{"compound": "ZnVO3", "space_group": "Cmcm", "method": "r2SCAN", "remark": "doubtful", "electron effective mass [m_0]": 1.85}
{"compound": "Y2Ni3Cu", "space_group": "P63/mmc", "method": "optB88-vdW", "near-Fermi-level density of states (DOS, window half-width ≈ 0.4 eV) [states/eV per atom]": 0.600}
{"compound": "CuAlSTe", "space_group": "Cc", "method": "r²SCANh", "theoretical largest gap near E_F [eV]": 2.508, "theoretical highest occupied to lowest unoccupied eigenvalue gap [eV]": 2.508}
{"compound": "(110) Hf2MnIn surface", "space_group": "P4/mmm", "system": "4.4-Å-thick slab", "method": "PBEsol+DMFT", "largest lasting magnetic moment of any d shell in the paramagnetic regime [μB]": 0.493, "largest instantaneous d-electron local moment [μB]": 2.025, "ratio of the quasiparticle effective mass to the band mass": 1.222}
{"compound": "(100) Ti4MoC4 surface", "space_group": "I4/m", "system": "6.8-Å-thick slab", "method": "r²SCAN+SOC", "near-Fermi-level density of states (DOS, window half-width ≈ 0.2 eV) [states/eV per atom]": 0.462}
{"compound": "TaMoN", "space_group": "P4/nmm", "system": "Nb-on-Ta substitution (Nb_Ta), 1/8 substitution", "method": "r2SCAN", "near-Fermi-level density of states (DOS, window half-width ≈ 0.4 eV) [states/eV per atom]": 0.264}
{"compound": "LaRh2GaGe", "space_group": "I4mm", "system": "neutral Ge-on-Rh antisite (Ge_Rh), vs. pure elements, 25 atoms/cell", "method": "HSE06", "remark": "doubtful: it includes the strain energy of another functional's geometry", "defect formation enthalpy ΔH_f [eV]": 2.26}
{"compound": "Pr2O2Te", "space_group": "I4/mmm", "method": "r2SCAN", "V/N [Å³/atom]": 21.1, "observed": "volume = 21.16 Å³/atom (diffraction)"}